{"formula": "Hf3SnO8", "sg": "P-43m", "xc": "PBE", "formation enthalpy [eV per atom]": -3.0}
{"formula": "NiFe", "sg": "R-3m", "xc": "PBEsol", "density [g/cm³]": 8.855, "nearest-neighbor distance averaged over all atoms [angstrom]": 2.469, "a-axis lattice constant [angstrom]": 2.469, "unit cell dimension c [angstrom]": 12.21, "shortest Ni–X distance (X any atom) [angstrom]": 2.469, "measured": "NiFe (tetrataenite, P4/mmm): density = 8.28 g/cm³"}
{"formula": "Bh CoPt", "sg": "P-6m2", "case": "pressure: 6 GPa", "xc": "LAK", "net magnetization [μ_B/atom]": 1.2, "measured": "CoPt (tetragonal, P4/mmm) at ambient pressure: saturation moment per atom = 1.18 μB"}
{"formula": "HfS2", "case": "isolated sheet", "xc": "MS2", "hole conductivity effective mass (directional harmonic mean) [m₀]": 0.268}
{"formula": "Sn3S5Se", "sg": "P3m1", "xc": "PBE+D3(BJ)", "formation enthalpy [eV per atom]": -0.5}
{"formula": "LuGaSn", "sg": "Imma", "xc": "r²SCAN+rVV10", "N(E) within ~0.2 eV of E_F [states/eV per atom]": 0.466}
{"formula": "KLiNb2S6", "sg": "R32", "xc": "MACE-MPA-0 (machine-learned potential)", "formation enthalpy [eV per atom]": -0.9}
{"formula": "SnSi4C5", "sg": "P3m1", "case": "+1.5% biaxial strain in the (0001) plane", "xc": "r2SCAN", "electron band mass [m₀]": 0.33}
{"formula": "Ge3Si11", "sg": "R3m", "case": "+1% uniaxial strain along [0001], other dimensions held", "xc": "GFN1-xTB (tight binding)", "calculated band gap [eV]": 0.4}
{"formula": "BiSbTe3", "case": "isolated sheet", "xc": "PBE", "E_vac − E_CBM [eV]": 4.4}
{"formula": "Fe2CoGa", "sg": "P4/mmm", "xc": "PBE", "density [g/cm³]": 8.296, "nearest-neighbor distance averaged over all atoms [angstrom]": 2.534, "a-axis lattice constant [angstrom]": 3.583, "unit cell dimension c [angstrom]": 3.747, "⟨d_NN⟩ (Ga site, 12-fold coordination) [angstrom]": 2.573}
{"formula": "h-BN", "case": "uniaxial strain ε = -2.4% along [1-100]", "xc": "LDA", "electron band mass [m₀]": 0.51}
{"formula": "Ni3B2MnO8", "sg": "Pmc21", "xc": "r2SCAN", "maximum atom-resolved spin moment [μ_B]": 3.230}
{"formula": "Zn2SSe", "sg": "Pmn21", "xc": "r2SCAN", "total (electronic + ionic) dielectric constant": 9}
{"formula": "NaCrF4", "sg": "P2_1/c", "xc": "PBE+U", "formation enthalpy [eV per atom]": -3.1}
{"formula": "TaNbPt6", "sg": "P4/mmm", "xc": "PBE", "N(E) within ~0.2 eV of E_F [states/eV per atom]": 1.299}
{"formula": "TiGa3", "sg": "Pm-3m", "xc": "LDA", "remark": "doubtful", "Fermi-surface average of v_F [10⁵ m/s]": 5.528}
{"formula": "brunogeierite (GeFe2O4)", "case": "under biaxial strain of +1.2% in the (110) plane", "xc": "PBEsol", "mean atomic volume [Å^3/atom]": 10, "measured": "unstrained GeFe2O4 (Fd-3m): volume = 10.63 Å³/atom (diffraction)"}
{"formula": "GaSb", "sg": "P4/mmm", "case": "pressure: 3 GPa", "xc": "PET-OMAD-S (machine-learned potential)", "frequency of the lowest Γ-point optical mode (negative values denote imaginary frequencies) [cm^-1]": 65.59}
{"formula": "HfZrNi2Sn2", "sg": "R3m", "case": "uniaxial strain ε = -1% along [0001]", "xc": "LDA", "electron band mass [m₀]": 0.51}
{"formula": "Sr2InTaO6", "sg": "I4/m", "xc": "r2SCAN", "mean atomic volume [Å^3/atom]": 14, "measured": "volume = 13.68 Å³/atom (diffraction)"}
{"formula": "Na3SrYSe4", "sg": "P-43m", "xc": "PBE", "formation enthalpy [eV per atom]": -1.3}
{"formula": "ScTaH2", "sg": "Pmmm", "case": "under biaxial strain of +0.75% in the (001) plane", "xc": "PBE", "calculated band gap [eV]": 0.0}
{"formula": "HfTa2Nb2N5", "sg": "I4mm", "case": "+1.5% (001) biaxial strain, out-of-plane dimension fixed", "xc": "r2SCAN", "remark": "doubtful", "N(E) within ~0.2 eV of E_F [states/eV per atom]": 0.358}